Formula; Symmetry; System; expt.; Method; Remark; Result
B2 CuZn; -; -; density = 8.32 g/cm³ (zhanghengite, calculated from X-ray cell), a = 2.945 Å (CsCl type); GGA-PBEsol; -; "ρ 8.649 g/cm^3; mean nearest-neighbour (NN) spacing 2.524 angstrom; a-axis length 2.914 angstrom; average Cu-site bond length (8 nearest neighbors) 2.524 angstrom"
VO2; Pnma; -; VO2 (P21/c): volume = 9.79 Å³/atom (diffraction); GGA-PBEsol; -; mean atomic volume 15.6 Å^3/atom
RbBiO2; R-3m; -; -; revPBE+D3(BJ); -; hole eff. mass (directional harmonic avg.) 1.833 m₀
MoAu7; Fm-3m; -; -; GGA-PBEsol; -; "ρ 17.92 g/cm^3; mean nearest-neighbour (NN) spacing 2.891 angstrom; a-axis length 8.176 angstrom; average Mo-site bond length (12 nearest neighbors) 2.891 angstrom"
h-MgO; P63/mmc; +0.75% uniaxial strain along [0001]; unstrained MgO (Fm-3m): band gap = 7.6 eV; GW (G₀W₀@PBE); -; calculated lowest direct bandgap 5.410 eV
HfTa2NbC4; P2/m; [010]–[001] shear strain: +3%; -; GGA-PBEsol; doubtful: a label or description may not fit the structure that was computed; "density of electronic states g(E) within roughly 0.2 eV on either side of the Fermi level 0.313 states/eV per atom; strain energy per atom 7.082 meV atom⁻¹; σ_shear 6.664 GPa"
Ti2Sn; P63/mmc; at 2.5 GPa; -; GGA-PBE; doubtful; density of electronic states g(E) within roughly 0.2 eV on either side of the Fermi level 0.570 states/eV per atom
Ca2TiSnO6; P4/mmm; at 3 GPa; -; r²SCAN; -; "a-axis length 3.929 angstrom; lattice constant c 7.828 angstrom; ρ 4.709 g/cm^3; mean nearest-neighbour (NN) spacing 2.091 angstrom; minimum first-shell distance around Sn 1.965 angstrom; maximum distance from Sn to its first-shell neighbors 2.023 angstrom"
In; R-3m; -; -; optB88-vdW; -; density of electronic states g(E) within roughly 0.4 eV on either side of the Fermi level 0.467 states/eV per atom
WMoS2Se2; Pm; +3% biaxial strain in the (001) plane; WMoS2Se2 (alloy, P63/mmc): optical gap = 1.74 eV (nanostructure, UV-Vis absorbance); HSE06@PBE; -; calculated band gap 0.74 eV
WRuO4; Cmmm; -; -; GGA-PBE; -; "a-axis length 6.812 angstrom; unit cell dimension b 6.905 angstrom; lattice constant c 2.834 angstrom; ρ 8.692 g/cm^3; mean nearest-neighbour (NN) spacing 1.977 angstrom"
Ge2NPO; Cc; +3.6% biaxial strain in the (001) plane, other dimensions held; -; GGA-PBEsol; -; mean in-plane stress (negative in compression) 3.975 GPa